First-principles data

At the r²SCAN level, LiBiMgO4 (Imma, #74) shows a density of 5.91 g/cm³, an energy above competing phases of 12 meV/atom and a cohesive energy of 4.22 eV/atom.
At the r²SCAN+rVV10 level, Li5Hg2Bi5 (I4mm, #107) shows a width of the hyperbolic range of photon energy of 0.00 eV, a chroma C* of 4, a lightness L* of 94, a redness a* of 1, a yellowness b* of 3 and a least plasma energy over polarisations of 2.59 eV.
At the HSE level, NaSrP (P-62m) shows a calculated least direct gap of 2.04 eV.
When PbTa2V2O11 (Cm) is measured, the band gap is 2.24 eV (powder, UV-vis diffuse reflectance). At the r²SCAN level, PbTa2V2O11 (Cm) shows a calculated band gap of 3.13 eV.
According to r²SCAN, AgPbMgF5 (Pm, #6) has an electronic permittivity of 2.94, a lowest optical vibration at Γ of 48 cm⁻¹, a highest vibration at Γ, with the longitudinal shift of 535 cm⁻¹ and a polar coupling factor 1/ε∞ − 1/ε0 of 0.261.
According to GGA-PBE, L21 Mn2CrAl (Fm-3m) has a net magnetic moment of 0.26 μB per atom.
At the r²SCAN+rVV10 level, ScNiP (F-43m, #216) (remark: without LO-TO splitting) shows a highest zone-center phonon frequency of 319 cm⁻¹.
According to r²SCAN, YPTe (Pnma, #62) has a density of 5.50 g/cm³, an energy above competing phases of 67 meV/atom and a cohesive energy of 4.56 eV/atom.
At the isotropic Eliashberg theory in PBEsol level, Ra3Pd2AgHg3 (P-62m, #189) shows a superconducting temperature by isotropic Eliashberg theory of 0.3 K.
At the r²SCAN, averaged at 300 K level, double perovskite Sr2InSbO6 shows a mean hole mass of 2.40 mₑ.
At the GGA-PBEsol level, LaOBr (P4/nmm, #129) shows a formation energy of -3.04 eV per atom.
At the HSE level, Mg2ScNbO6 (R3, #146) shows a calculated band gap of 5.41 eV.